Computed values

When AgBiP₂Se₆ (R3̄) is calculated with HSE06@PBE, the theoretical energy gap is 2.02 eV. In experiments on it, the band gap is 1.4 eV (powder, 295 K, diffuse reflectance).